Computed values

Within PBEsol, Mn4BC (space group P4/mbm, #127) (remark: without LO-TO splitting) is found to have a top zone-centre optical mode of 635 1/cm.
Within PBEsol, half-Heusler MgCuSb (+1.5% biaxial strain in the (001) plane) (remark: without LO-TO splitting) is found to have a top zone-centre optical mode of 223 1/cm.
Within PET-OMAD-S (machine-learned potential), Cu2Cd3Sn (space group Cmmm, #65) (remark: without LO-TO splitting) is found to have a top zone-centre optical mode of 159 1/cm.
Within HSE06+D3, carbon dioxide phase III (remark: without LO-TO splitting) is found to have a top zone-centre optical mode of 2453 1/cm. In the lab, CO2 (alpha-CO2 (cubic), Pa-3) shows a highest zone-centre phonon of 2344 cm⁻¹ (film, 65 K, infrared transmission spectroscopy).
carbon oxysulfide (space group R3m, #160) (at 2 GPa) was studied in r2SCAN+D3(BJ) (remark: without LO-TO splitting), where its top zone-centre optical mode equals 2050 1/cm. When COS (R3m) is measured, the highest zone-centre phonon is 2004 cm⁻¹ (film, 65 K, infrared transmission at normal incidence).
Within PBEsol, UNiP2 (space group P4/nmm, #129) (remark: without LO-TO splitting) is found to have a top zone-centre optical mode of 354 1/cm.
GeSi7 (space group P-4m2, #115) was studied in vdW-DF-cx (remark: without LO-TO splitting), where its top zone-centre optical mode equals 507 1/cm.
FeNiPt2 (space group P-1, #2) was studied in PET-OMat-S (machine-learned potential) (remark: without LO-TO splitting), where its top zone-centre optical mode equals 240 1/cm.